Zr3Mg2SrN6 (space group C2/m) by DFT-PBEsol (remark: doubtful) → average electron effective mass 0.32 mₑ
V4InC2As (space group P-6m2) by PET-OMAD-S (machine-learned potential) → C44 124.2 GPa, isotropic Poisson ratio (VRH) 0.251, polycrystalline P-wave velocity 6.554 km/s, transverse acoustic velocity vT in polycrystalline form 3.781 km/s, Debye temperature from elastic wave velocities 541.8 K
ZrAl2CaO6 (space group R3) by HSE06+BSE → binding energy of the lowest Q = 0 exciton 0.865 eV, lowest dipole-allowed exciton energy 5.276 eV, BSE refractive index at 589 nm 2.076
GaAl2P3 (space group I-4m2), +2% biaxial strain in the (001) plane by DFT-PBEsol (remark: without LO-TO splitting) → highest phonon wavenumber at q = 0 (without LO–TO splitting) 432 cm^-1
ZrV3S5Te3 (space group P3m1) by DFT (r2SCAN) (remark: doubtful: it includes the strain energy of another functional's geometry) → E_f -0.94 eV atom⁻¹
Al2Ni (space group Immm) by DFT (LDA) → density of states within about 0.4 eV of the Fermi energy 0.332 states/eV per atom, highest zone-center phonon frequency of the computed cell 428.6 cm^-1
PdFeScZr (space group I4/mmm) by hybrid DFT (HSE06) → density of states within about 0.4 eV of the Fermi energy 0.551 states/eV per atom, spin polarisation near the Fermi level -1.52 %, max. atomic spin moment ms 2.818 μB
Al2MoW (space group Pmmm) by DFT (r2SCAN) → lowest ω_opt(Γ) (< 0 if imaginary) -106.2 cm^-1
TiWSi (space group Pmmn) by PET-MAD-S 1.6 (machine-learned potential) → E_f -0.50 eV atom⁻¹
Hg4BeSe5 (space group I-4), (001) in-plane biaxial strain of +2%, no out-of-plane cell relaxation by DFT (r2SCAN) → mean NN distance 2.491 Å, shortest Hg nearest-neighbour distance 2.693 Å, longest Hg bond length in the first coordination shell 2.748 Å
Hg3Zn3La2Si2 (space group C2) by DFT (LDA) (remark: doubtful: it includes the strain energy of another functional's geometry) → E_mix (ref. LaZn3Si and LaHg3Si, both I4mm) -19.95 meV per atom
PdIr2Si2 (space group P4/mbm), lattice parameters set to Co2PdSi2 values by DFT-PBEsol → calculated band-gap energy 0.00 eV
Zn4CdS3Te2 (space group R3m) by DFT-PBEsol → Debye temperature from elastic wave velocities 254.9 K
RhZrHf2 (space group P4/mmm) by rVV10 → average volume per atom 20.3 Å³/atom
BrCl (space group Cmcm), -1% equibiaxial strain in (100) by HSE06+D3 → cell parameter a 7.010 Å, unit-cell parameter b 4.874 Å, lattice parameter c 7.567 Å, volumetric mass density 2.963 g/cm³, mean NN distance 2.369 Å, shortest Cl nearest-neighbour distance 2.369 Å
Mg2PbSeTe2 (space group Cm) by hybrid DFT (HSE06) → calculated Eg (direct) 2.539 eV
SrAu2MgSn (space group I-4m2), on the lattice of SrAu2ZnSn by DFT (r2SCAN) → density of states within about 0.2 eV of the Fermi energy 0.502 states/eV per atom, ħω_p (directional average) 5.019 eV, bare in-plane plasma frequency ωp,ab 5.034 eV, Drude ħω_p (c-axis component) 4.988 eV, bulk resistivity × MFP, directional mean 14.51 10⁻¹⁶ Ω m², basal-plane ρλ 13.48 10⁻¹⁶ Ω m²
SnGe (space group Imm2), [010]–[100] shear strain: +3.38% by PET-MAD-S 1.6+D3(BJ) (machine-learned potential) (remark: without LO-TO splitting) → highest phonon wavenumber at q = 0 (without LO–TO splitting) 250 cm^-1
ZnS (space group R3m), +1.5% equibiaxial strain in (0001) by DFT (LDA) → average volume per atom 19.1 Å³/atom; vs expt.: unstrained ZnS (10-layer polytype, P63mc): volume = 19.76 Å³/atom (diffraction)
InAs (space group P42/mnm) by DFT (r2SCAN) → incompressibility 53 GPa; vs expt.: InAs (F-43m): bulk modulus = 58 GPa (300 K)
GaAlPdBa (space group R3m) by DFT (r2SCAN) → average volume per atom 25.4 Å³/atom
Al4AgZnAu4Sr2 (space group C2/m) by DFT (LDA) (remark: doubtful: it includes the strain energy of another functional's geometry) → E_mix (ref. SrAu2AgAl2 and SrAu2ZnAl2, both P-3m1) -4.480 meV per atom
Al4Sb3As (space group R-3m), 4.5 GPa by DFT-PBEsol → lowest ω_opt(Γ) (< 0 if imaginary) 68.19 cm^-1
SnSrTe2 (space group R-3m) by DFT-PBEsol → E_f -0.96 eV atom⁻¹